HSE06@PBE predicts that the (10-10) surface of wurtzite AlP (P63mc) (16.7 Å film) has an E_vac − E_CBM of 3.6 eV.

DFT (r2SCAN) gives the (100) face of InGa2Sb3 (#119) (4.4 Å thick film) an ionization potential of 4.9 eV.

DFT (PBE) predicts that wurtzite zinc(II) selenide has a V/N of 24 A^3/atom. Measurements on it find a volume of 22.39 Å³/atom (diffraction).

SevenNet-0 (machine-learned potential) gives Sc2TaNbO8 (#5) an E_f of -3.1 eV/atom.

r2SCANh predicts that neutral gallium on the arsenic site in GaAlPAs (#25) (periodic cell with 32 atoms) has a computed HOMO-LUMO energy gap ΔEHL of 0.000 eV.

DFT (PBEsol) predicts that PrAg2Si2 (#139) has a magnetization M of 0.4 μ_B/atom.

PBE+D3(BJ) predicts that BiSbI6 (#146) (remark: without LO-TO splitting) has a highest Γ-point phonon frequency of 151 cm⁻¹.

PBE0 predicts that Sn substituting for P in Ga2PAs (P3m1) (1 in 9) has a computed largest gap near EF of 0.953 eV, a computed HOMO-LUMO energy gap ΔEHL of 0.652 eV and a maximum local spin moment of 0.113 μB. Experiment gives undoped Ga2PAs (alloy, F-43m) a band gap of 2.0 eV (300 K).

DFT (PBE) gives rock-salt NbC (Fm-3m) an E_f of -0.6 eV/atom. Experiment gives it a formation enthalpy of -141 kJ/mol.

PW91 predicts that the (11-20) face of vanadium(II) selenide (#194) (3.6 Å thick film) (remark: not the ground state) has a magnetization M of 1.1 μ_B/atom.

r2SCAN+rVV10 gives Pt5SbSi (#123) a density of electronic states g(E) within roughly 0.4 eV on either side of the Fermi level of 0.380 states/eV per atom.

HSE03 gives moissanite-6H (carborundum) a computed largest gap near EF of 2.713 eV and a computed HOMO-LUMO energy gap ΔEHL of 2.713 eV. Experiment gives it a band gap of 3.0 eV (6H, 300 K).